| Formula | Symmetry | Case | experimental value | Theory | Remark | Mean atomic volume [Å^3/atom] |
|---|---|---|---|---|---|---|
| tetragonal Al1 Fe2 Ga2 Ir2 Zr1 | P-4m2 | - | - | DFT-r2SCAN | - | 13.8 |
| cubic Ni | Pm-3n | - | Ni (Fm-3m): volume = 10.94 Å³/atom (293 K, diffraction) | MS-PBEl | - | 10.8 |
| R-Nb2O5 | C2/m | -1.2% uniaxial strain along [001] | unstrained Nb2O5 (C2/m): volume = 14.64 Å³/atom (diffraction) | DFT-HSE06 | - | 13.7 |
| NaGaTe2 | Cccm | - | - | PET-MAD-S 1.6 (machine-learned potential) | - | 32.0 |
| Ag2NiAu | P4/mmm | at 3 GPa | - | DFT (LDA) | - | 14.4 |
| orthorhombic intermetallic CrRu3 | Pmmn | - | - | DFT-r2SCAN | - | 13.0 |
| orthorhombic intermetallic CoIn2 | Cmc21 | at 7.5 GPa | CoIn2 (Fddd) at ambient pressure: volume = 18.46 Å³/atom (diffraction) | PET-OMAD-S (machine-learned potential) | - | 18.3 |
| orthorhombic intermetallic YNiPb2 | Cmcm | - | - | SG4 | - | 23.5 |
| NbPd2 | Immm | -1.2% biaxial strain in the (001) plane | - | DFT-r2SCAN | - | 15.4 |
| tetragonal At2 Cl2 Cs2 Sn1 | I4/mmm | at 1 GPa | - | DFT-r2SCAN | - | 41.6 |
| monoclinic intermetallic Cr7Ga3 | C2/m | ε_[010] = +4.5%, uniaxial | - | DFT-PBEsol | doubtful | 12.8 |
| tetragonal potassium actinium chloride (KAcCl4) | P4/mmm | - | - | DFT-r2SCAN | - | 30.6 |